Formula; Space group; Case; Method; Remark; Result; observed
InGa₄AlSb₆; No. 156; -; r²SCAN; doubtful: the gap is so narrow that the bands may be inverted; directionally averaged hole effective mass (harmonic mean) 0.080 m_0; -
Cu₃AsS₄; No. 215; (001) biaxial strain, ε = +1.6%; r²SCAN; -; "density of states within about 0.2 eV of the Fermi energy 0.294 states/eV per atom; strain-induced change in total energy 2.591 meV atom⁻¹; mean biaxial stress (tension positive) 1.367 GPa"; -
PtAg₅; No. 187; -; GGA-PBEsol; -; "density of states within about 0.2 eV of the Fermi energy 0.328 states/eV per atom; polycrystalline shear modulus in the Voigt-Reuss-Hill approximation 46.87 GPa; Young's modulus E in the Hill approximation 126.7 GPa; elastic stiffness coefficient c11 225.1 GPa; elastic stiffness coefficient c12 122.6 GPa; elastic stiffness coefficient c13 86.67 GPa"; -
Pd; -; -; GGA-PBEsol; -; "dimensionless electron–phonon coupling λel-ph 0.340; mean free path of electrons at 300 K 7.550 nm"; -
rock-salt InN; -; (110) biaxial strain, ε = -1.6%; optB88-vdW; -; V/N 13.0 Å3/atom; unstrained InN (P63mc): volume 15.39 Å³/atom (diffraction)
Zr₂PdSi₂; No. 12; -; WC; -; density of states within about 0.4 eV of the Fermi energy 0.615 states/eV per atom; -
cubic antiperovskite Ca₃GeO; No. 221; -; rev-vdW-DF2; -; V/N 20.7 Å3/atom; volume 21.14 Å³/atom (diffraction)
SnB2TiO6; R-3; -; r²SCAN; -; frequency of the lowest Γ-point optical mode (negative values denote imaginary frequencies) -81.70 cm⁻¹; -
Nb₂GaAl₃; No. 166; -; TM; -; V/N 15.4 Å3/atom; -
CsRbZnTe; No. 216; -; PBEsol+D3(BJ); -; "directionally averaged hole effective mass (harmonic mean) 0.691 m_0; polycrystalline shear modulus in the Voigt-Reuss-Hill approximation 7.54 GPa; Young's modulus E in the Hill approximation 19.72 GPa; elastic stiffness coefficient c11 20.89 GPa; elastic stiffness coefficient c12 15.21 GPa"; -
Ga₂AlP₃; No. 156; fixed Ga₂AlAs₃ cell; HSE; -; frequency of the lowest Γ-point optical mode (negative values denote imaginary frequencies) 54.10 cm⁻¹; -
Be₂HgSSe₂; No. 36; -; r²SCAN; -; ΔEf -0.74 eV/atom; -